First-principles data

aluminum nitride (AlN)
functional: r2SCAN meta-GGA
cell volume per atom: 10.4 Å3/atom
experimental value: volume = 10.43 Å³/atom (diffraction)

NaScSTe (space group R3m, rhombohedral)
functional: PET-OMAD-S (machine-learned potential)
cell volume per atom: 23.5 Å3/atom

W2S3Se (space group P2/m, monoclinic)
functional: PET-OMat-S+D3(BJ) (machine-learned potential)
cell volume per atom: 18.2 Å3/atom

La2InGa11 (space group Cm, monoclinic)
functional: PET-OMat-S (machine-learned potential)
cell volume per atom: 21.4 Å3/atom

TaNbN2 (space group C2)
functional: DFT (PBE)
cell volume per atom: 11.5 Å3/atom

Cs3K (space group Fm-3m, cubic)
functional: PET-OMAD-S (machine-learned potential)
cell volume per atom: 97.3 Å3/atom

ThPd (space group Pnma, orthorhombic)
functional: r2SCAN meta-GGA
cell volume per atom: 24.4 Å3/atom
experimental value: volume = 24.25 Å³/atom (diffraction)

2H-aluminum phosphide
functional: PET-MAD-S 1.6 (machine-learned potential)
cell volume per atom: 20.6 Å3/atom

SnGe7SSe5Te2 (space group Pm, monoclinic)
functional: optB88-vdW
cell volume per atom: 26.8 Å3/atom

LiNb2O5 (space group Pmmn)
functional: r2SCAN meta-GGA
cell volume per atom: 12.3 Å3/atom

Ga6As3PN2 (space group P1, triclinic)
functional: DFT-LDA
cell volume per atom: 17.5 Å3/atom

TiMoN2 (space group P-3m1, trigonal)
functional: DFT (PBE)
cell volume per atom: 10.0 Å3/atom

PtRhTe4 (space group C2/m)
functional: PBE+D3(BJ)
cell volume per atom: 23.7 Å3/atom

Tl3Ga3Se5Te (space group Cm, monoclinic)
functional: r2SCAN+D3(BJ)
cell volume per atom: 28.7 Å3/atom

Ga3PAsSb (space group P3m1)
functional: DFT (PBEsol)
cell volume per atom: 23.7 Å3/atom

ScGaF6 (space group R-3)
functional: PW91
cell volume per atom: 14.7 Å3/atom

HfCoNiSi2 (space group I-4m2, tetragonal)
functional: DFT (PBE)
cell volume per atom: 13.5 Å3/atom

YLuTaNbO8 (space group P2)
functional: r2SCAN meta-GGA
cell volume per atom: 12.1 Å3/atom

Ta2NbCN2 (space group Amm2, orthorhombic)
functional: PET-MAD-S 1.6 (machine-learned potential)
cell volume per atom: 11.6 Å3/atom

In2Ga2AlP5 (space group R3m, rhombohedral)
functional: DFT (PBE)
cell volume per atom: 23.0 Å3/atom

MgHgZn2O4 (space group P3m1, trigonal)
functional: MACE-MPA-0 (machine-learned potential)
cell volume per atom: 13.7 Å3/atom

Ge4SeS3 (space group R3m, rhombohedral)
functional: rVV10
cell volume per atom: 22.7 Å3/atom

ScGaAl2N4 (space group Pm, monoclinic)
functional: DFT (PBEsol)
cell volume per atom: 11.6 Å3/atom

HfZrZn (space group I4mm, tetragonal)
functional: MACE-MPA-0 (machine-learned potential)
cell volume per atom: 20.0 Å3/atom